{"formula": "orthorhombic TiSi", "sg": "Cmmm", "case": "(100)-oriented surface, slab thickness = 3.6 Å", "xc": "BLYP", "remark": "doubtful", "DOS within ~0.2 eV of EF [states/eV per atom]": 0.772}
{"formula": "L12 MgAg₃", "sg": "Pm-3m", "xc": "CHGNet 0.3.0 (machine-learned potential)", "V/N [Å³ per atom]": 18, "experimental value": "volume = 17.34 Å³/atom (diffraction)"}
{"formula": "In2SeS", "sg": "P-3m1", "xc": "PBE+D3(BJ)", "calculated minimum vertical band gap [eV]": 0.555}
{"formula": "orthorhombic ordered AgCl₀.₆I₀.₂Br₀.₂", "sg": "Imm2", "xc": "PBE", "CBM effective mass [m_e]": 0.22}
{"formula": "Al4PAsSb2", "sg": "R3m", "case": "neutral Al vacancy (next to 1 As and 3 Sb), 32-atom cell", "xc": "PBE", "remark": "doubtful: the moment doesn't fit the electron count, so bands are partly filled on this k-mesh", "cell spin magnetic moment [μB]": 0.656, "maximum local spin moment [μB]": 0.137}
{"formula": "PtPd3Ni2Si3", "sg": "Amm2", "case": "(010) surface, 5.3 Å film", "xc": "LDA", "DOS within ~0.2 eV of EF [states/eV per atom]": 0.336}
{"formula": "trigonal Ge₄SiC", "sg": "P3m1", "case": "Al(Ge) (site 4 of 4), site fraction 1/16", "xc": "PBE", "DOS within ~0.4 eV of EF [states/eV per atom]": 0.146}
{"formula": "α-Sn", "xc": "PBEsol", "V/N [Å³ per atom]": 35, "experimental value": "volume = 34.19 Å³/atom (diffraction)"}
{"formula": "rhombohedral BiI3", "sg": "R-3", "case": "sheet, 1 layer", "xc": "r2SCAN+D3(BJ)", "mh* (harmonic average over directions) [m_e]": 1.563}
{"formula": "monoclinic MnTaSi₄", "sg": "C2/m", "case": "(100)-oriented surface, slab thickness = 3.9 Å", "xc": "PBE", "E_vac − EF [eV]": 4.4}
{"formula": "trigonal AlGaInAs₃", "sg": "P3m1", "case": "(11-20)-oriented surface, slab thickness = 6.2 Å", "xc": "PBEsol", "average distance from each atom to its closest neighbor [angstrom]": 2.476, "extent of the slab's atomic coordinates along the surface normal [angstrom]": 4.872, "minimum distance between any two atoms [angstrom]": 2.427}
{"formula": "Cu2GaAlO4", "sg": "P-3m1", "case": "(10-10) surface, 5.0 Å film", "xc": "PBEsol", "electron affinity χ [eV]": 4.0}
{"formula": "TlGaAlP3", "sg": "Imm2", "case": "(010) surface, 8.0 Å film", "xc": "r2SCAN+D3(BJ)", "ionization energy [eV]": 5.4}
{"formula": "cubic RhCoFe₂", "sg": "Fm-3m", "xc": "PET-OMat-S (machine-learned potential)", "formation enthalpy [eV atom⁻¹]": 0.0}
{"formula": "hexagonal diamond Si", "sg": "P63/mmc", "case": "(10-10) surface, 13.3 Å film, hydrogen-capped", "xc": "PET-OMat-S (machine-learned potential)", "surface energy referenced to the bulk and molecular H₂ [J m⁻²]": 0.081}
{"formula": "cubic Mg₂Si", "case": "(110)-oriented surface, slab thickness = 6.7 Å", "xc": "PBEsol", "remark": "doubtful: it includes the strain energy of another functional's geometry", "surface formation energy [J m⁻²]": 0.9}